Simulation summary

Na2GeSe3 [P21/c], Br substituting for Se (site 2 of 3), 1 in 24 by HSE06 -> unit-cell parameter a 7.220 Å, lattice parameter b 16.35 Å, c-axis length 6.066 Å, average distance from the dopant site to its nearest neighbor 2.951 Å, relative variation of the volume per atom 0.105 %
MoLu2O6 [I-42m], Sc-on-Lu substitution, 1 in 8 by HSE06 -> unit-cell parameter a 4.001 Å, c-axis length 15.06 Å, mean distance between the dopant and its 6 nearest neighbours 2.162 Å, relative variation of the volume per atom -1.397 %
InNi3Ag [C2/m] by PBEsol -> unit-cell parameter a 12.28 Å, lattice parameter b 4.897 Å, c-axis length 4.657 Å, ρ 9.715 g/cm3, average nearest-neighbor distance ⟨d_NN⟩ 2.499 Å, conventional unit cell angle β 103.1 degrees
stannite-type SnHgCu2Se4, Pd-on-Sn substitution, 1 in 5 by r2SCAN -> unit-cell parameter a 5.800 Å, c-axis length 11.54 Å, mean distance between the dopant and its 4 nearest neighbours 2.468 Å, relative variation of the volume per atom -1.712 %
Ni2Co3Fe2 [R3m] by r2SCAN -> unit-cell parameter a 2.488 Å, c-axis length 43.09 Å
Ag5Pt5Sr2 [Pmmm] by r2SCAN -> unit-cell parameter a 4.515 Å, lattice parameter b 5.516 Å, c-axis length 9.545 Å
Ni4SrO8 [R-3m], N-on-O substitution (site 2 of 2), 1 in 16 by PBEsol -> unit-cell parameter a 5.616 Å, c-axis length 17.58 Å, mean distance between the dopant and its 3 nearest neighbours 1.857 Å, relative variation of the volume per atom -0.491 %
Zn4Pd3Co [P4/mmm] by r2SCAN -> unit-cell parameter a 2.993 Å, c-axis length 11.89 Å, ρ 9.974 g/cm3, average nearest-neighbor distance ⟨d_NN⟩ 2.564 Å, mean separation ⟨d⟩ between cobalt and its 8 closest neighbors 2.489 Å
L10 PdMn, As-on-Pd substitution, 1 in 16 by r2SCAN -> unit-cell parameter a 2.857 Å, c-axis length 3.649 Å, mean distance between the dopant and its 12 nearest neighbours 2.785 Å, relative variation of the volume per atom 0.093 %
VTi2Se6 [C2/m] by r2SCAN+D3(BJ) -> unit-cell parameter a 16.10 Å, lattice parameter b 3.474 Å, c-axis length 7.431 Å, ρ 5.230 g/cm3, average nearest-neighbor distance ⟨d_NN⟩ 2.522 Å, conventional unit cell angle β 108.6 degrees
ZnCd5Se3Te3 [P3m1], P-on-Te substitution (site 2 of 3), 1 in 9 by r2SCAN -> unit-cell parameter a 4.375 Å, c-axis length 21.90 Å, mean distance between the dopant and its 4 nearest neighbours 2.399 Å, relative variation of the volume per atom -2.077 %
PdPt5 [P4/mmm] by r2SCAN -> unit-cell parameter a 2.783 Å, c-axis length 11.78 Å
ordered In0.75Ga0.25As [P3m1] by r2SCAN -> unit-cell parameter a 4.232 Å, c-axis length 13.97 Å
HfGe3O8 [C2/m], Ga-on-Ge substitution (site 2 of 2), 1 in 9 by r2SCAN -> unit-cell parameter a 9.036 Å, lattice parameter b 5.961 Å, c-axis length 4.545 Å, mean distance between the dopant and its 6 nearest neighbours 1.976 Å, relative variation of the volume per atom 1.028 %
NiAl3 [Pnma], Hg substituting for Al (3-fold site), 1 in 24 by r2SCAN -> unit-cell parameter a 6.640 Å, lattice parameter b 7.335 Å, c-axis length 4.769 Å, mean distance between the dopant and its 3 nearest neighbours 2.585 Å, relative variation of the volume per atom 1.389 %
Sc6Ge2PS3 [P-1], O-on-S substitution (site 1 of 2), 1 in 9 by r2SCAN -> unit-cell parameter a 3.752 Å, lattice parameter b 7.542 Å, c-axis length 8.380 Å, mean distance between the dopant and its 6 nearest neighbours 2.534 Å, relative variation of the volume per atom -2.062 %
marcasite-type nickel diselenide [Pnnm] by r2SCAN -> unit-cell parameter a 4.895 Å, lattice parameter b 6.003 Å, c-axis length 3.648 Å; vs experiment: a = 4.89, b = 5.96, c = 3.67 Å (X-ray powder diffraction, on the paper's own axes)
InPd5Ge [P4/mmm], Cu-on-Pd substitution (12-fold site), 1 in 20 by r2SCAN -> unit-cell parameter a 4.023 Å, c-axis length 6.928 Å, mean distance between the dopant and its 12 nearest neighbours 2.813 Å, relative variation of the volume per atom -0.568 %
La3Co2In4 [P3] by PBEsol -> unit-cell parameter a 7.855 Å, c-axis length 3.880 Å
AlMo4GeC2 [P-6m2], Sb-on-Ge substitution, 1 in 4 by r2SCAN -> unit-cell parameter a 3.087 Å, c-axis length 13.08 Å, mean distance between the dopant and its 6 nearest neighbours 2.783 Å, relative variation of the volume per atom 1.452 %
magnesium tetraboride [Pnma], Co-on-B substitution (4-fold site), 1 in 32 by r2SCAN -> unit-cell parameter a 5.728 Å, lattice parameter b 4.380 Å, c-axis length 7.278 Å, mean distance between the dopant and its 4 nearest neighbours 1.921 Å, relative variation of the volume per atom 2.777 %
Mn [I-43m], Ga substituting for Mn (site 4 of 4), 1 in 29 by r2SCAN (remark: doubtful: the cells may be in different spin or electronic states, so their differences needn't come from the stated change) -> unit-cell parameter a 9.144 Å, mean distance between the dopant and its 13 nearest neighbours 2.724 Å, relative variation of the volume per atom -8.015 %
MgP2 [Pna21], Te-on-P substitution (site 2 of 2), 1 in 16 by r2SCAN -> unit-cell parameter a 9.968 Å, lattice parameter b 5.361 Å, c-axis length 5.335 Å, mean distance between the dopant and its 2 nearest neighbours 2.663 Å, relative variation of the volume per atom 2.800 %
ordered Ga0.75Al0.25P0.5As0.5 [P-4m2], Zn-on-Al substitution, 1 in 4 by r2SCAN -> unit-cell parameter a 3.921 Å, c-axis length 11.17 Å, mean distance between the dopant and its 4 nearest neighbours 2.373 Å, relative variation of the volume per atom -0.291 %
TcCl3 [R-3m], Fe substituting for Tc, 1 in 6 by r2SCAN+D3(BJ) -> unit-cell parameter a 10.22 Å, c-axis length 20.16 Å, mean distance between the dopant and its 7 nearest neighbours 2.440 Å, relative variation of the volume per atom -1.702 %
Cu4InSb [F-43m] by r2SCAN -> unit-cell parameter a 7.171 Å, ρ 8.840 g/cm3, average nearest-neighbor distance ⟨d_NN⟩ 2.678 Å, mean separation ⟨d⟩ between copper and its 6 closest neighbors 2.535 Å
ilmenite-type magnesium titanium trioxide, Y-on-Ti substitution, 1 in 8 by r2SCAN -> unit-cell parameter a 5.119 Å, c-axis length 13.90 Å, mean distance between the dopant and its 6 nearest neighbours 2.223 Å, relative variation of the volume per atom 2.751 %
Mn5Si3-type Zr5Si3 by r2SCAN -> unit-cell parameter a 7.991 Å, c-axis length 5.579 Å; vs experiment: a = 7.87, c = 5.547 Å (Mn5Si3 type)
Sb2STe2 [Cm] by rev-vdW-DF2 -> unit-cell parameter a 7.240 Å, lattice parameter b 4.178 Å, c-axis length 19.67 Å
Y3PAs2 [Immm] by r2SCAN -> unit-cell parameter a 4.083 Å, lattice parameter b 5.780 Å, c-axis length 12.26 Å, ρ 5.139 g/cm3, average nearest-neighbor distance ⟨d_NN⟩ 2.873 Å, mean separation ⟨d⟩ between yttrium and its 6 closest neighbors 2.889 Å
MnZrHfSi2 [C2/m] by r2SCAN -> unit-cell parameter a 9.841 Å, lattice parameter b 3.890 Å, c-axis length 9.488 Å, ρ 7.918 g/cm3, average nearest-neighbor distance ⟨d_NN⟩ 2.466 Å, conventional unit cell angle β 118.4 degrees
ordered GaTe0.25S0.75 [Cm] by r2SCAN+D3(BJ) -> unit-cell parameter a 16.29 Å, lattice parameter b 3.724 Å, c-axis length 6.401 Å